Computed values

Compound, Space group, System, Functional, Remark, Result, measured
Hf₅Rh₂In₄, Pbam, r2SCAN-optimized geometry with lattice parameters c < a < b, HSE06, -, mean Fermi velocity 6.44 ×10⁵ m/s, -
O-site F dopant in amorphous InGaZnO (In/Ga/Zn = 4/1/1), -, "O site with original O–In bond lengths of 2.12, 2.15, 2.17 and 2.20 Å, EF at the CBM, referenced to ½F₂ and ½O₂", DD-PBE0, a learned potential made the glass; not checked against measurements; one site in one model; includes a lasting rearrangement of the glass, formation energy (charge -1) 0.82 eV, -
alpha-quartz SiO₂, P3₂21, "gold-for-silicon substitution (Au_{Si}), overall spin moment 1 μB when the defect charge is -2, 0 μB when it is -3, metastable arrangement when it is -2", r2SCAN, "an unsure charge correction; such barriers missed their lab check, and real ones can be far lower", classical capture barrier from the configuration-coordinate curves (electron capture at charge -2) 0.03 eV; Marcus capture barrier (electron capture at charge -2) 0.02 eV, -
reaction Ru(dmbd)(CO)3* + O* → Ru(CH3C(CH)C(CH2)CH3)(CO)3* + OH* on Ru(10-11), -, "dmbd: 2,3-dimethylbutadiene", r²SCAN+rVV10//rev-vdW-DF2, this method puts whole depositions too far uphill, reaction energy (each species adsorbed separately) 0.10 eV, -
BCl₃(ads) → BCl₂(ads) + Cl(ads) on Mo(321) at a B precoverage of 23.4 nm⁻², -, slab area 1.11 × 10⁻¹⁴ cm² per cell, harmonic transition-state theory on r²SCAN+rVV10//rev-vdW-DF2, the same calculation in rev-vdW-DF2 missed its lab check on clean surfaces' barriers; the surface itself rearranges; the layer rearranges into a lower form than its reference; an adsorbed state may be short-lived; the layer has a lower arrangement that the search missed; the saddle has no imaginary mode on a rigid slab; counts from the reactant's rearranged layer, log10 of the forward rate constant in s⁻¹ (200 °C) 12.3; log10 of the forward rate constant in s⁻¹ (300 °C) 12.4; log10 of the forward rate constant in s⁻¹ (400 °C) 12.4, -
[Zr(OH)₄(H₂O)₂](aq) + C₂H₆O₂ ⇌ [Zr(C₂H₅O₂)(OH)₃(H₂O)](aq) + 2 H₂O, -, "ligand, in any protonation state: ethylene glycol", LC-ωPBE-D3(BJ)/SMD//B3LYP-D4 with no outer waters, "not checked against measurements, and ωB97M-V/SMD's mean absolute error on binding constants is 8.1 log units", log10 of the equilibrium constant at 25 °C 1.8, -
the gas-phase dissociation AlMe → Al + CH3, -, -, ωB97M-V//ωB97X-D3(BJ), not checked against measurements, bond dissociation energy at 0 K 3.12 eV, -
clean copper (110) surface, -, "inhibitor layer of butanethiol (bound by BuSH → C4H9S* + ½ H2), 1.08 nm² of surface per supercell", r²SCAN+rVV10, this method missed its lab check on layers' densities and losses, reaction energy per added molecule (from 5.6 to 6.5 per nm²) -0.21 eV, -
anion-substituted WZ Al₀.₇₅Sc₀.₂₅N ([As] = 2.08% of anions), -, "zero stress, one Al₃₆Sc₁₂N₄₇As special quasirandom structure (SQS)", HSE06, this method missed its lab check, computed band gap (counting any defect levels) 3.8 eV, -
gaseous Zn(C2H5)(acac), -, acac: acetylacetonate, PBE0-D3(BJ), -, Zn-C distance (centre to ligand) 1.941 Å; shortest Zn-O distance (centre to ligand) 1.943 Å; longest Zn-O distance (centre to ligand) 1.953 Å; intrinsic atomic orbital charge on the central Zn 1.33 e; Bader charge on the central Zn 1.07 e, -
a shorted capacitor of tetragonal (P4mm) BaTiO3 (001) between Ir(001) electrodes, -, "17 cation planes thick, ending in TiO2, fcc Ir strained to fit the film, abrupt single-domain model", PBEsol with a finer k-mesh on r²SCAN+rVV10 geometries, "the same calculation in r2SCAN+rVV10 missed its lab check; carriers spilled into the film in r2SCAN+rVV10, so barriers and fields reflect a pinned band edge, not the interface; includes any change in the interface's bonding", change in the electron barrier on polarization switching (pointing away from the electrode minus toward it) 0.48 eV, -
N-doped 180° (010) domain wall (N on the O site) in the polar orthorhombic Pca2_1 phase of HfO₂, -, "with the tetragonal pattern reversed and the polar layers in register, which is locally Pbca, at +1% biaxial strain across the polar axis, charge -1, defect at (0.25, 0.75, 0.25) of the non-polar parent's cell, 3-fold O site, one defect per 53 Å² of wall, wall moving with oxygen crossing the cation plane", PBEsol on r²SCAN+rVV10 geometries, "not checked against measurements; uncorrected for its images' field, which can attract the wall", barrier for the wall to step through the defect (easier direction) 0.826 eV; barrier for the wall to step through the defect (harder direction) 0.880 eV; highest overall climb for the wall to pass the defect (easier direction) 0.897 eV; highest overall climb for the wall to pass the defect (harder direction) 0.932 eV, -
Cr3Si-type Mo₃Si, -, -, r2SCAN, -, lattice constant a 4.8839 Å, a = 4.893 Å (polycrystal)
a Si dangling bond (backed by three O) near the interface of SiO2 on Si(001) (model 2), -, 2.6 Å into the amorphous SiO2 from interface 1, HSE06, one site in one model; its depth differs with its charge; this method missed its lab check, effective correlation energy U (charge 0) 1.49 eV, -
zinc blende GaN with Zn on 8.33% of the cation sites and Ti on 8.33% of the cation sites, -, "stress-free, one quasi-random Ga40Zn4Ti4N48 cell", r²SCAN+rVV10, -, volume per cation site 22.86 Å³, -
perovskite LaAlO3, -, "(110) film at +2% biaxial strain, space group C2/c", r²SCAN+rVV10, not checked against measurements, share of O in the valence band edge 0.96; share of La in the conduction band edge 0.88; share of O in the conduction band edge 0.12, -